Calculated properties

cubic RbMgRhH6 (space group F-43m) by DFT (r2SCAN) => volume 11.5 Å³ per atom
tetragonal ordered Ba0.5Sr0.5ZnSi0.75Ge0.25 (space group I4mm) by DFT (PBEsol) => volume 23.7 Å³ per atom
rhombohedral ordered HfPtGe0.5Sn0.5 (space group R3m) by r2SCAN+D3(BJ)-ATM => volume 20.1 Å³ per atom
cubic SiPt (space group Pm-3m) by rev-vdW-DF2 => volume 14.5 Å³ per atom [experiment: SiPt (Pnma): volume = 14.79 Å³/atom (diffraction)]